1. NdRbTe2 [#166]: HSE06 (remark: 4f levels left out) calculated Eg^dir 2.69 eV, calculated electronic band gap Eg with SOC included 1.61 eV
2. Ga8Ag7NaO16 [#1]: r2SCANh formation energy from the elements -1.45 eV/atom
3. Ca8N5 [F-43m]: r2SCAN+rVV10 (remark: the magnetic order is undecided) highest magnetic moment on any atom 0.15 Bohr magnetons, magnetization 0.04 T, magnitude of the spin polarisation P at the Fermi energy 56 %
4. BiSn4Ba3 [#63]: r2SCAN+rVV10 mean atomic volume 35.1 A^3/atom
5. PdZr2 [#140]: r2SCAN mean atomic volume 20.2 A^3/atom [experiment: PdZr2 (I4/mmm): volume 19.87 Å³/atom (diffraction)]
6. AlGaSrTe4 [#23]: r2SCAN+rVV10 density ρ 5.02 g/cm³, decomposition energy (negative if stable) 14 meV per atom, cohesive energy per atom 3.60 eV/atom
7. Pd8Ge(301) slab [#139]: r2SCAN r2SCAN energy change on adsorption of H2S without dissociation -0.83 eV
8. Pt5TlSi [P4/mmm], (112) surface: r2SCAN surface energy 1.45 J/m2
9. CBTSe [#40], face: (0 1 0): a search for surface states (r2SCAN) calculated energy range of the band gap covered by surface states 0.21 eV, calculated intrusion of filled surface bands into the bulk gap 0.21 eV, calculated extension of empty surface states into the gap from the conduction band edge 0.00 eV
10. GaGeS(0001) slab [#164]: r2SCAN+rVV10 surface energy 0.13 J/m2
11. Ca3MnZr4(AsO4)8 [I-42m]: B3LYP formation energy from the elements -2.25 eV/atom
12. SrLaMnTaO6 [Pc]: r2SCAN, by a search for non-collinear orders net magnetisation with non-collinear spins allowed 0.00 μB per formula unit